Calculated properties

formula  space group  system  method  remark  result  measured
Ga1 Mn1 Nd2 O6  P2$_{1}$/c, no. 14  neutral oxygen vacancy  r²SCAN  4f moments left out  vacancy-induced change in total magnetic moment 0.00 Bohr magnetons  -
L12 FeNi$_{3}$  -  -  r²SCAN  -  B$_{0}$ 210 GPa  -
Nb3 S2 Se4  C2/m, no. 12  -  r²SCAN+rVV10  -  density 5.69 g cm⁻³; formation energy with respect to competing phases 49 meV atom⁻¹; cohesive energy per atom 5.18 eV per atom; electronic density of states at the Fermi level N(E$_{F}$) 0.40 per eV per atom  -
Nb3MoRu  Cmcm  -  r²SCAN  -  shear modulus μ 98 GPa; Young's modulus 257 GPa  -
Ga1 Rh1 Y1  Pnma, no. 62  (210) surface plane  r²SCAN  -  WF 3.62 eV  -
Cu1 Mg2 O8 V2  P2$_{1}$/c, no. 14  -  r²SCAN+U  -  formation energy per atom -2.40 eV per atom  -
Fe3 Ir13  Im-3m, no. 229  -  r²SCAN  -  root-mean-square Fermi speed ⟨v_F²⟩^(1/2) 3.72 10⁵ m/s; plasma frequency along the a axis 4.54 eV; ħω_p,b 4.54 eV; plasma frequency ω$_{p}$ along c 4.54 eV  -
Al48 Ge11 Hf1 O96  C2/m, no. 12  -  HSE  -  theoretical energy band gap 5.87 eV  -
Cd7 Ir1 Sb32 Sn16 Zn8  P-4, no. 81  -  r²SCAN+rVV10  -  net magnetization 0.00 μ_B/atom  -
B1 Li2  P-3m1, no. 164  -  r²SCAN  -  B$_{0}$ 31 GPa  -
Al1 Hf2 N1 Zr1  Cmcm, no. 63  (130) surface plane  r²SCAN  -  r2SCAN molecular adsorption energy of H$_{2}$O -1.00 eV  -
Ca1 Ga4 Mg8  I4/mmm, no. 139  -  r²SCAN+rVV10  -  atomic volume 20.7 Å^3/atom  -
La3GaO6  Cmc21  -  DD-r²SCANH with spin-orbit coupling  -  DD-r2SCANH minimum direct gap minus fundamental gap 0.13 eV  -
wadsleyite (magnesium orthosilicate)  -  nitrogen incorporated on the oxygen sublattice  r²SCAN, against HSE06's band edges  -  donor transition level below the conduction band minimum 5.27 eV; depth of the deepest energy level introduced by nitrogen 3.00 eV; acceptor ionization energy ΔE$_{A}$ from the valence band edge 3.00 eV  -
Al1 Ta3  Cmcm, no. 63  -  r²SCAN  -  formation energy per atom -0.19 eV per atom  Al1 Ta3 (phase not stated): formation enthalpy -37.2 kJ/mol (298 K, Knudsen effusion mass spectrometry)
Al2 Mg1 Si2  P-3m1, no. 164  (10-11) surface plane, slab: large  r²SCAN  -  adsorption energy of NH$_{3}$ calculated with the r²SCAN functional -1.06 eV  -
Ba2 O6 Pr1 Sb1  R-3, no. 148  -  GGA-PBEsol  -  energy to promote an f electron to empty band states (Hubbard-I limit) 5.1 eV  -
Ca17 O27 Pb1 Sr9  R3m, no. 160  -  r²SCAN  -  atomic volume 15.0 Å^3/atom  -
Ba1 In1 P1  Pnma, no. 62  -  r²SCAN+rVV10  -  atomic volume 29.9 Å^3/atom  -
Mn1 O8 Sn2 Sr2  C2/m, no. 12  (31-1) surface plane  r²SCAN+rVV10  -  E$_{surf}$ 1.02 J m⁻²  -
Br3 Gd1 I3 Li3  R3, no. 146  -  r²SCAN+rVV10  the magnetic order is undecided  net magnetization 0.70 μ_B/atom  -
Cd1 O3 Sr2  Cmcm, no. 63  (001) surface plane  r²SCAN  -  valence band maximum below the vacuum level 4.15 eV  -
calcium metasilicate  P2$_{1}$/c, no. 14  -  G0W0@r²SCAN  -  theoretical G₀W₀ gap 8.09 eV  -
Ho1 Ir1 Ni1  Imma, no. 74  neutral nickel vacancy, in the nickel-rich limit  r²SCAN  -  defect formation energy 2.01 eV  -
fluorite-type lutetium dihydride  Fm-3m, no. 225  -  r²SCAN  -  density 9.45 g cm⁻³; formation energy with respect to competing phases -27 meV atom⁻¹; cohesive energy per atom 3.76 eV per atom; electronic density of states at the Fermi level N(E$_{F}$) 0.18 per eV per atom  density 9.22 g/cm³ (fluorite)
YSc2Mg2  Cmcm  (001) surface  r²SCAN  -  WF 3.70 eV  -
Cu1 Sb2 Ti5  I4/mcm, no. 140  -  r²SCAN  -  atomic volume 17.4 Å^3/atom  -
Si1 Ta2 V3  P6$_{3}$/mmc, no. 194  (11-21) surface plane  r²SCAN  -  E$_{surf}$ 2.73 J m⁻²  -
Bi1 Ge15 O56 Sc16  R-3m, no. 166  -  HSE  -  theoretical energy band gap 0.99 eV  -
O7 Sc2 V2  C2/m, no. 12  (01-1) surface plane  r²SCAN+U+rVV10  -  E$_{surf}$ 1.22 J m⁻²  -
Ag1 As1 In2 Se2  I-4m2, no. 119  -  r²SCAN  -  atomic volume 28.2 Å^3/atom  -
manganese bismuth telluride  R-3m, no. 166  -  rev-vdW-DF2  -  atomic volume 31.6 Å^3/atom  volume 31.69 Å³/atom (diffraction)